Computed values

MACE-MPA-0 (machine-learned potential) predicts that Ta2NbN3 (P-6) (remark: without LO-TO splitting) has a highest zone-center phonon of 547 cm-1. PBEsol predicts that NbAl (I41/amd) (remark: without LO-TO splitting) has a highest zone-center phonon of 339 cm-1. r2SCAN predicts that HfNiGe (F-43m) (remark: without LO-TO splitting) has a highest zone-center phonon of 248 cm-1. PBEsol predicts that trigonal ordered ZnS₀.₅Te₀.₅ (P3m1, #156) (at 2 GPa) (remark: without LO-TO splitting) has a highest zone-center phonon of 311 cm-1. PET-OMAD-S (machine-learned potential) gives Si2GeSn (Pmm2) (+2.25% biaxial strain in the (001) plane, other dimensions held) (remark: without LO-TO splitting) a highest zone-center phonon of 418 cm-1. PET-OMAD-S (machine-learned potential) gives cubic WSi₂Ru (Fm3̄m, #225) (remark: without LO-TO splitting) a highest zone-center phonon of 319 cm-1. PET-OMAD-S (machine-learned potential) gives orthorhombic VPd₂ (Immm, #71) (remark: without LO-TO splitting) a highest zone-center phonon of 234 cm-1. RPBE predicts that Pt2Si (I4/mmm) (at 3 GPa) (remark: without LO-TO splitting) has a highest zone-center phonon of 326 cm-1. PBEsol predicts that NaPCO (R3m) (remark: without LO-TO splitting) has a highest zone-center phonon of 1798 cm-1. PBEsol gives CsCl-type RuGa (+1% biaxial strain in the (110) plane) (remark: without LO-TO splitting) a highest zone-center phonon of 227 cm-1. Measurements on Ni3S2 (R32) find a highest zone-centre phonon of 351 cm⁻¹ (Raman). PBEsol predicts that heazlewoodite (Ni₃S₂) (remark: without LO-TO splitting) has a highest zone-center phonon of 368 cm-1. PET-MAD-S 1.6 (machine-learned potential) gives L12 ZrIr₃ (remark: without LO-TO splitting) a highest zone-center phonon of 209 cm-1. PBEsol gives trigonal TiSi₂C₃ (P3m1, #156) (remark: without LO-TO splitting) a highest zone-center phonon of 816 cm-1. PBEsol gives tetragonal B₂NP (P4̄m2, #115) (remark: without LO-TO splitting) a highest zone-center phonon of 910 cm-1. PBEsol gives trigonal SrGaGeH (P3m1, #156) (remark: without LO-TO splitting) a highest zone-center phonon of 1129 cm-1. PET-OMAD-S (machine-learned potential) gives CaCu5-type YCu₅ (remark: without LO-TO splitting) a highest zone-center phonon of 272 cm-1. MACE-MPA-0 (machine-learned potential) predicts that rhombohedral TiVC (R3m, #160) (remark: without LO-TO splitting) has a highest zone-center phonon of 566 cm-1. PBEsol gives alpha-Ti (P6₃/mmc, #194) (remark: without LO-TO splitting) a highest zone-center phonon of 192 cm-1. PBEsol predicts that CsCl-type RhIn (Pm-3m) (remark: without LO-TO splitting) has a highest zone-center phonon of 179 cm-1. PBEsol gives trigonal ordered Ga₀.₅Al₀.₅As (P3m1, #156) (at 4 GPa) (remark: without LO-TO splitting) a highest zone-center phonon of 377 cm-1. Experimentally, unstrained Sc (P63/mmc) has a highest zone-centre phonon of 230.5 cm⁻¹ (inelastic neutron scattering). PW91 gives hcp Sc (P63/mmc) (-4.5% uniaxial strain along [0001]) (remark: without LO-TO splitting) a highest zone-center phonon of 263 cm-1. PBEsol predicts that tetragonal ordered Ta₀.₅Nb₀.₅C (P4/mmm, #123) (remark: without LO-TO splitting) has a highest zone-center phonon of 610 cm-1. Measurements on BN (hexagonal, AA' stacking, P63/mmc) find a highest zone-centre phonon of 1366 cm⁻¹ (Raman spectroscopy). PET-OMat-S (machine-learned potential) predicts that w-BN (P63mc) (remark: without LO-TO splitting) has a highest zone-center phonon of 1111 cm-1. r2SCAN gives hexagonal WHfN₂ (P6̄m2, #187) (remark: without LO-TO splitting) a highest zone-center phonon of 603 cm-1. PBEsol gives rhombohedral WMoGe (R3m, #160) (remark: without LO-TO splitting) a highest zone-center phonon of 243 cm-1. PBEsol predicts that trigonal Al₂BP₃ (P3m1, #156) (remark: without LO-TO splitting) has a highest zone-center phonon of 705 cm-1. PET-MAD-S 1.6 (machine-learned potential) predicts that trigonal CuRh (P3̄m1, #164) (remark: without LO-TO splitting) has a highest zone-center phonon of 243 cm-1. PET-OMat-S (machine-learned potential) predicts that rocksalt ZrN (-1.5% biaxial strain in the (001) plane) (remark: without LO-TO splitting) has a highest zone-center phonon of 500 cm-1. PET-OMAD-S (machine-learned potential) gives hexagonal LaLiGe (P6₃mc, #186) (remark: without LO-TO splitting) a highest zone-center phonon of 377 cm-1. MACE-MPA-0 (machine-learned potential) gives orthorhombic Rh₂CuAl (Pmm2, #25) (remark: without LO-TO splitting) a highest zone-center phonon of 293 cm-1. PET-OMAD-S (machine-learned potential) gives hcp Cd (remark: without LO-TO splitting) a highest zone-center phonon of 102 cm-1. PBEsol gives Al4P3Sb (R3m) (remark: without LO-TO splitting) a highest zone-center phonon of 436 cm-1.